First-principles data

Formula, Space group, System, measured, Functional, Volume [Å³/atom]
Rb2PtSi2, P-3m1, -, -, LAK, 41.0
layered Li2MnO3, C2/m, -0.8% uniaxial strain along [010], unstrained Li2MnO3 (C2/m): volume = 8.32 Å³/atom (diffraction), LDA, 7.7